DFT results

CoPdPt2Se6 (R-3) by rVV10 (remark: doubtful: it includes the strain energy of another functional's geometry) → heat of formation -0.22 eV/atom
hexagonal intermetallic TaNi<sub>3</sub> (P6<sub>3</sub>/mmc, hexagonal), neutral vacancy on the tantalum sublattice, 24 atoms/cell by mBEEF → density of states within about 0.4 eV of the Fermi energy 0.491 states/eV per atom
tetragonal Mg<sub>2</sub>CdN<sub>2</sub> (magnesium cadmium nitride) (I4/mmm, tetragonal), (110) facet, d<sub>slab</sub> = 6.6 Å by HSE03 → calculated electronic band gap 1.21 eV
monoclinic Ti<sub>3</sub>Ta<sub>2</sub>C<sub>4</sub> (titanium tantalum carbide) (C2/m, monoclinic) by SevenNet-l3i5 (machine-learned potential) (remark: without LO-TO splitting) → highest optical phonon frequency at Γ 688 1/cm
CaSnO3 (R-3), Ga substituting for Sn, 25% Ga by r²SCAN → cell parameter a 5.450 Å, c-axis lattice parameter 15.27 Å, mean dopant–neighbour distance over the 6 closest atoms 2.026 Å, volumetric strain based on volume per atom -2.093 %
tetragonal As1 Mg2 P1 Pt5 (P4mm, tetragonal) by GGA-PBEsol → incompressibility 167 GPa
monoclinic Mg1 S1 Se1 Zn1 (Cm, monoclinic), copper at the zinc position (next to 1 S and 3 Se), 1/8 substitution by DD-r2SCANH (remark: doubtful: the run may have ended in a false, metastable or unconverged electronic or spin state) → calculated max. energy gap near E<sub>F</sub> 2.261 eV, calculated HOMO-LUMO gap 0.000 eV
orthorhombic Rb<sub>2</sub>AgBr<sub>3</sub> (rubidium silver bromide) (Pnma, orthorhombic) by PBE0 → calculated max. energy gap near E<sub>F</sub> 4.757 eV, calculated HOMO-LUMO gap 4.757 eV
monoclinic intermetallic ScAu<sub>5</sub> (010) (C2/m, monoclinic), d<sub>slab</sub> = 8.1 Å by BLYP → work function Φ 4.24 eV
orthorhombic Ca<sub>2</sub>Au<sub>3</sub>Al<sub>4</sub>Si<sub>2</sub> (calcium gold aluminum silicide) (Cmmm, orthorhombic), (110) facet, d<sub>slab</sub> = 12.2 Å by MS0 (remark: doubtful) → density of states within about 0.2 eV of the Fermi energy 0.365 states/eV per atom
triclinic Ga2 Mn1 S3 Te1 (P1, triclinic), neutral vacancy on the sulfur sublattice (site 2 of 3), 35-atom simulation cell, with respect to the elemental phases by r²SCAN → formation energy E<sub>f</sub> 2.95 eV
ScTaO4 (P2/m), sheet, 2 layers by GGA-PBEsol → conduction band minimum below the vacuum level 4.59 eV
monoclinic O8 Si2 Sn1 Zn2 (C2/m, monoclinic), neutral tin on the zinc site, 26 atoms/cell by r2SCAN+rVV10 → calculated max. energy gap near E<sub>F</sub> 1.179 eV, calculated HOMO-LUMO gap 1.179 eV
cubic Ge1 S6 Si1 Sr2 (Fm-3m, cubic) by GGA-PBEsol → density of states within about 0.4 eV of the Fermi energy 0.466 states/eV per atom, Hill shear modulus 35.94 GPa, Young's modulus (Voigt–Reuss–Hill average) 92.01 GPa, frequency of the highest optical mode at Γ in the computed cell 356.0 1/cm, polycrystalline Poisson's ratio ν (Hill average) 0.280, longitudinal wave velocity of the polycrystalline aggregate 5.594 km s⁻¹
tetragonal intermetallic Ag<sub>5</sub>Al<sub>4</sub> (100) (I4/mmm, tetragonal), d<sub>slab</sub> = 8.7 Å by PET-OMat-S (machine-learned potential) → specific surface energy 0.92 J m-2
Cd5HgSe4Te2 (Cm), neutral Se vacancy (site 1 of 4), 36-atom cell, from the pure elements by r²SCAN → formation energy E<sub>f</sub> 2.90 eV
hexagonal RbY<sub>2</sub>TlS<sub>4</sub> (rubidium yttrium thallium sulfide) (P-6m2, hexagonal) by GGA-PBEsol → lowest q = 0 optical phonon frequency ν<sub>opt</sub> (minus sign if imaginary) 42.17 1/cm
orthorhombic intermetallic RuCu<sub>6</sub>Ni<sub>2</sub> (Immm, orthorhombic) by r²SCAN → magnetic moment per atom 0.28 μB/atom
NbCo (Pmma) by r2SCAN+rVV10 → density of states within about 0.4 eV of the Fermi energy 0.998 states/eV per atom
tetragonal intermetallic HfZnAl<sub>2</sub> (P4/mmm, tetragonal), cadmium at the zinc position, 1/8 substitution by GGA-PBEsol → density of states within about 0.4 eV of the Fermi energy 0.264 states/eV per atom
rhombohedral Au1 Bi1 Cs3 Rb2 Sb1 (R3m, rhombohedral) by r²SCAN → Hill shear modulus 6.63 GPa, Young's modulus (Voigt–Reuss–Hill average) 17.32 GPa, E<sub>mix</sub> (ref. Cs<sub>3</sub>Rb<sub>2</sub>AuBi<sub>2</sub> and Cs<sub>3</sub>Rb<sub>2</sub>AuSb<sub>2</sub>, both R-3m) 0.379 meV per atom, polycrystalline Poisson's ratio ν (Hill average) 0.306, longitudinal wave velocity of the polycrystalline aggregate 2.151 km s⁻¹, S-wave velocity of the polycrystalline material 1.138 km s⁻¹
tetragonal intermetallic WPd<sub>7</sub> (I4/mmm, tetragonal), copper at the palladium position (next to 8 Pd and 4 W), 3.57% Cu doping by r²SCAN → cell parameter a 3.924 Å, c-axis lattice parameter 15.41 Å, mean dopant–neighbour distance over the 12 closest atoms 2.692 Å, volumetric strain based on volume per atom -0.495 %
monoclinic ZrTiO<sub>4</sub> (zirconium titanium oxide) (Cm, monoclinic) by optB88-vdW (remark: doubtful: it includes the strain energy of another functional's geometry) → E<sub>mix</sub> (ref. TiO<sub>2</sub> and ZrO<sub>2</sub>, both C2/m) 27.90 meV per atom
rhombohedral Cs<sub>2</sub>Cu<sub>3</sub>HfF<sub>12</sub> (cesium copper hafnium fluoride) (R-3m, rhombohedral) by r2SCAN0 (remark: not the ground state) → calculated HOMO-LUMO gap 6.081 eV, maximum atom-resolved spin moment 0.870 μB
scheelite-type ScVO4 (I41/a) by MACE-MPA-0 (machine-learned potential) → mean atomic volume 10.9 Å³ per atom [expt.: ScVO4 (I41/amd): volume 11.72 Å³/atom (diffraction)]
orthorhombic intermetallic Ca<sub>8</sub>MgZn<sub>5</sub> (Amm2, orthorhombic) by MACE-MPA-0 (machine-learned potential) → mean atomic volume 28.8 Å³ per atom
monoclinic Ti<sub>3</sub>Pt<sub>4</sub>Si<sub>4</sub> (titanium platinum silicide) (C2/m, monoclinic), neutral vacancy on the silicon sublattice (next to 2 Pt, 1 Si and 6 Ti), 33 atoms/cell by r²SCAN → mean radial shift ⟨Δr⟩ of the defect's first neighbours (negative if inward) -0.180 Å, maximum change in position of a host atom 0.909 Å
BaAu2BiSb (P4/nmm), (100) surface, 7.4 Å film by r²SCAN → density of states within about 0.2 eV of the Fermi energy 0.389 states/eV per atom
orthorhombic intermetallic Nb<sub>3</sub>Ru (001) (Cmcm, orthorhombic), d<sub>slab</sub> = 9.0 Å by r²SCAN → work function Φ 4.38 eV
rhombohedral intermetallic TiW<sub>6</sub> (11-20) (R-3, rhombohedral), d<sub>slab</sub> = 17.6 Å by GGA-PBEsol → density of states within about 0.2 eV of the Fermi energy 0.648 states/eV per atom
tetragonal BaNbAs (barium niobium arsenide) (P4/nmm, tetragonal), neutral vacancy on the arsenic sublattice, 48 atoms/cell by HSE → density of states within about 0.4 eV of the Fermi energy 0.403 states/eV per atom
orthorhombic Ag2 Ca1 F8 Ge1 (010) (Cmmm, orthorhombic), d<sub>slab</sub> = 11.4 Å by DFT-LDA → conduction band minimum below the vacuum level 4.76 eV